Formula & Symmetry & System & Method & Remark & E_vac − E_F [eV] & experiment \\
\hline
6R-TaS₂ & - & 2D sheet, 3 layers thick & DFT (PBEsol) & - & 5.12 & TaS2 (P63/mmc): work function = 5.6 eV \\
rhombohedral Bi (0001) & - & thickness t = 11.5 Å & DFT (PBEsol) & - & 4.28 & Bi (rhombohedral, R-3m): work function = 4.2 eV \\
delafossite CuRhO₂ (10-10) & R-3m & thickness t = 3.6 Å & PW91 & - & 5.52 & - \\
ZrFePdSi2 & I-4m2 & (100) surface, 3.9 Å film & PBE+rVV10L & doubtful & 4.60 & - \\